* Hf₃GeSi₂N₈ (Pm, monoclinic): PET-MAD-S 1.6 (machine-learned potential) cell volume per atom 13.8 Å³ per atom
* dilithium sulfide (Li₂S) (P4₂/mnm, tetragonal): GLLB-SC orientationally averaged effective hole mass (harmonic average) 0.966 mₑ
* HgCl (I4/mmm), on the lattice of HgBr: r2SCAN+D3(BJ) nearest-neighbor distance averaged over all atoms 2.447 Å, average first-shell bond length around the Cl site 2.447 Å
* Sb2S3 (R-3m): LDA (remark: doubtful: the gap is so narrow that the bands may be crossed or inverted) calculated band gap 0.12 eV [experimental value: Sb2S3 (orthorhombic stibnite, Pnma): band gap = 1.7 eV (single crystal, optical absorption)]
* cubic barium metatitanate (Pm3̄m, cubic), (001) plane strained biaxially by +2.4%, remaining dimensions unchanged: PBEsol calculated band gap 1.65 eV [experimental value: unstrained BaTiO3 (Pm-3m): band gap = 3.41 eV (thermal gap from high-temperature equilibrium conductivity (above 600 C), conductivity minimum vs PO2)]
* AlInSeTe₂, freestanding sheet: RPBE density of electronic states g(E) within roughly 0.2 eV on either side of the Fermi level 0.278 states/eV per atom
* ordered Ba₀.₅Sr₀.₅HfO₃ (Fm3̄m, cubic): HSE06 calculated band gap 5.22 eV
* ordered GaTe₀.₂₅Se₀.₇₅ (P3m1, trigonal), -0.5% [0001] uniaxial strain: HSE06@PBE calculated lowest direct band-gap energy E_dir 1.046 eV
* 10H-zinc monosulfide (P6₃mc, hexagonal), -1.5% [112̄0] uniaxial strain: GLLB-SC calculated band gap 3.61 eV [experimental value: unstrained ZnS (phase not stated): band gap = 3.6 eV (300 K)]
* CrMnCuGa (P4mm, tetragonal), external pressure of 12 GPa: PBE magnetic moment 0.00 μB/atom
* TiSn2S6 (P-3m1): PBE+rVV10L formation energy -0.75 eV/atom
* MnCrP₂ (P3̄m1, trigonal): PET-OMat-S (machine-learned potential) elastic stiffness coefficient c44 196.0 GPa, Poisson's ratio ν_H in the Hill approximation 0.263, longitudinal wave velocity of the polycrystalline aggregate 6.907 km s⁻¹, polycrystalline transverse sound velocity 3.920 km s⁻¹, elastic Debye temperature θ_D 559.8 K
* CrVO₃ (R32, rhombohedral), (0001) biaxial strain, ε = +2%: PBE magnetic moment 0.00 μB/atom
* antiperovskite Fe₃RhN (Pm3̄m, cubic), (001) biaxial strain, ε = +1%: PBE max. atomic spin moment m_s 2.544 μ_B, energy difference ΔE with respect to the unstrained lattice 2.246 meV/atom, average in-plane stress (tensile positive) 3.239 GPa
* double perovskite La₂CrFeO₆ (R3̄, rhombohedral), -3% [11̄00] uniaxial strain: PBEsol max. atomic spin moment m_s 3.754 μ_B, energy difference ΔE with respect to the unstrained lattice 0.512 meV/atom, uniaxial stress (tension positive) -1.981 GPa
* LuAu₂ (I4/mmm, tetragonal): PBE formation energy -0.85 eV/atom